First-principles data

| Compound | Symmetry | Method | Remark | Result | lab value |
|---|---|---|---|---|---|
| InGaAlP3 | Imm2 | GFN1-xTB (tight binding) | - | shear modulus (Hill average) 33.39 GPa; Young's modulus (Hill average) 86.73 GPa; Poisson's ratio (Hill average) 0.299; Vickers hardness (empirical estimate) 5.041 GPa; longitudinal speed of sound in a polycrystal 5.654 km/s; transverse speed of sound in a polycrystal 3.028 km/s | - |
| RuIrNi2Si8 | P4/mmm | PET-OMat-S (machine-learned potential) | - | shear modulus (Hill average) 44.67 GPa; Young's modulus (Hill average) 122.2 GPa; elastic constant C11 188.8 GPa; elastic constant C12 129.5 GPa; elastic constant C13 134.1 GPa; elastic constant C33 209.0 GPa | - |
| AgLi4I5 | R-3m | PET-MAD-S 1.6 (machine-learned potential) | - | shear modulus (Hill average) 14.60 GPa; Young's modulus (Hill average) 36.37 GPa; elastic constant C11 43.69 GPa; elastic constant C12 13.71 GPa; elastic constant C13 13.49 GPa; elastic constant C33 45.11 GPa | - |
| HgKCl3 | Pm-3m | PET-OMAD-S (machine-learned potential) | - | shear modulus (Hill average) 9.56 GPa; Young's modulus (Hill average) 26.23 GPa; elastic constant C11 52.98 GPa; elastic constant C12 24.32 GPa; elastic constant C44 7.26 GPa; Poisson's ratio (Hill average) 0.371 | - |
| zinc-blende GaSb | F-43m | optB88-vdW | doubtful | shear modulus (Hill average) 27.23 GPa; Young's modulus (Hill average) 67.41 GPa; elastic constant C11 68.41 GPa; elastic constant C12 30.03 GPa; elastic constant C44 34.44 GPa; Poisson's ratio (Hill average) 0.238 | shear modulus 34 GPa (polycrystal, 298 K), Young's modulus 85 GPa (polycrystal, 298 K), C11 88.39 GPa (single crystal, 298 K), C12 40 GPa, C44 43.22 GPa (single crystal, 300 K), Poisson's ratio 0.3 (sphalerite) |
| NiMn2O3 | P-3m1 | PET-OMat-S (machine-learned potential) | - | shear modulus (Hill average) 74.92 GPa; Young's modulus (Hill average) 193.7 GPa; elastic constant C11 263.1 GPa; elastic constant C12 108.8 GPa; elastic constant C13 98.44 GPa; elastic constant C33 261.9 GPa | - |
| hexagonal diamond silicon | - | PBE | - | shear modulus (Hill average) 61.80 GPa; Young's modulus (Hill average) 150.5 GPa; elastic constant C11 181.8 GPa; elastic constant C12 48.92 GPa; elastic constant C13 33.34 GPa | Si (Fd-3m): shear modulus 64.5 GPa, Young's modulus 165 GPa (bulk) |
| ordered Ga0.75Al0.25P0.5Sb0.5 | Fmm2 | PET-OMat-S (machine-learned potential) | - | shear modulus (Hill average) 35.51 GPa; Young's modulus (Hill average) 88.30 GPa; highest zone-centre vibration of the computed cell 369.2 cm⁻¹; energy relative to the Pmm2 order 0.117 meV/atom | - |
| ordered In0.5Sc0.5N | P4/mmm | PBE | - | shear modulus (Hill average) 110.6 GPa; Young's modulus (Hill average) 274.6 GPa; elastic constant C11 353.3 GPa; elastic constant C12 65.95 GPa; elastic constant C13 120.2 GPa | - |
| Al2Co | P-3m1 | SevenNet-0 (machine-learned potential) | - | shear modulus (Hill average) 29.57 GPa; Young's modulus (Hill average) 83.93 GPa; elastic constant C11 213.4 GPa; elastic constant C12 152.0 GPa; elastic constant C13 142.5 GPa; elastic constant C33 262.6 GPa | - |
| PdIrGeSi | Pmn21 | PET-OMat-S (machine-learned potential) | - | shear modulus (Hill average) 75.16 GPa; Young's modulus (Hill average) 196.1 GPa | - |
| Al2YInN4 | Cm | PET-OMAD-S (machine-learned potential) | - | shear modulus (Hill average) 39.34 GPa; Young's modulus (Hill average) 108.1 GPa; Poisson's ratio (Hill average) 0.373; longitudinal speed of sound in a polycrystal 6.346 km/s; transverse speed of sound in a polycrystal 2.852 km/s; elastic Debye temperature 402.6 K | - |
| GaBaLiF6 | P-31m | PET-MAD-S 1.6 (machine-learned potential) | - | shear modulus (Hill average) 8.49 GPa; Young's modulus (Hill average) 23.42 GPa; highest zone-centre vibration of the computed cell 535.6 cm⁻¹; energy relative to the P-31c order 312.2 meV/atom | - |
| Zr3Ge3N8 | R3 | SevenNet-0 (machine-learned potential) | - | shear modulus (Hill average) 32.82 GPa; Young's modulus (Hill average) 91.52 GPa; elastic constant C11 167.7 GPa; elastic constant C12 107.3 GPa; elastic constant C13 139.5 GPa; elastic constant C33 253.8 GPa | - |
| ordered Hf0.5Zr0.5TaO4 | Pm | SevenNet-0 (machine-learned potential) | - | shear modulus (Hill average) 53.55 GPa; Young's modulus (Hill average) 139.5 GPa; Poisson's ratio (Hill average) 0.302; longitudinal speed of sound in a polycrystal 4.565 km/s; transverse speed of sound in a polycrystal 2.431 km/s; elastic Debye temperature 357.2 K | - |
| Ga2Au | P-3m1 | PET-OMat-S (machine-learned potential) | - | shear modulus (Hill average) 22.10 GPa; Young's modulus (Hill average) 59.48 GPa; elastic constant C11 78.22 GPa; elastic constant C12 46.15 GPa; elastic constant C13 54.47 GPa; elastic constant C33 134.8 GPa | - |
| Sn3N4 (tin nitride) | I-43d | PET-MAD-S 1.6 (machine-learned potential) | - | shear modulus (Hill average) 44.52 GPa; Young's modulus (Hill average) 115.5 GPa; elastic constant C11 121.0 GPa; elastic constant C12 82.20 GPa; elastic constant C44 76.84 GPa; Poisson's ratio (Hill average) 0.298 | Sn3N4 (γ, spinel, Fd-3m): shear modulus 64 GPa (nanoindentation) |
| NiMnFe | Fmm2 | PET-OMat-S (machine-learned potential) | - | shear modulus (Hill average) 67.53 GPa; Young's modulus (Hill average) 165.9 GPa | NiMnFe (alloy, Fm-3m): shear modulus 76.1 GPa (293 K) |
| Sc5GaN6 | P-6m2 | PET-OMat-S (machine-learned potential) | - | shear modulus (Hill average) 70.00 GPa; Young's modulus (Hill average) 182.8 GPa; elastic constant C11 217.2 GPa; elastic constant C12 146.9 GPa; elastic constant C13 97.34 GPa; elastic constant C33 295.6 GPa | - |
| Al3CuNi2 | P4mm | MACE-MPA-0 (machine-learned potential) | - | shear modulus (Hill average) 34.98 GPa; Young's modulus (Hill average) 96.96 GPa; elastic constant C11 146.5 GPa; elastic constant C12 145.8 GPa; elastic constant C13 118.5 GPa; elastic constant C33 226.6 GPa | - |
| Cu2AlGaO4 | P-3m1 | PBE | - | shear modulus (Hill average) 67.83 GPa; Young's modulus (Hill average) 178.1 GPa; elastic constant C11 250.1 GPa; elastic constant C12 77.00 GPa; elastic constant C13 88.21 GPa | - |
| rutile-type ZrO2 | P42/mnm | PBEsol | - | shear modulus (Hill average) 93.22 GPa; Young's modulus (Hill average) 243.6 GPa; elastic constant C11 252.4 GPa; elastic constant C12 184.5 GPa; elastic constant C13 149.6 GPa | ZrO2 (monoclinic, P21/c): shear modulus 96.5 GPa; ZrO2 (phase not stated): Young's modulus 200 GPa |
| zinc-blende Si0.5Ge0.5 | - | PBEsol | - | shear modulus (Hill average) 56.28 GPa; Young's modulus (Hill average) 137.3 GPa; elastic constant C11 137.7 GPa; elastic constant C12 53.59 GPa; elastic constant C44 68.40 GPa | - |
| CdAuPr | P63/mmc | PET-OMat-S (machine-learned potential) | - | shear modulus (Hill average) 19.87 GPa; Young's modulus (Hill average) 53.78 GPa; elastic constant C11 114.0 GPa; elastic constant C12 75.86 GPa; elastic constant C13 39.27 GPa; elastic constant C33 62.25 GPa | - |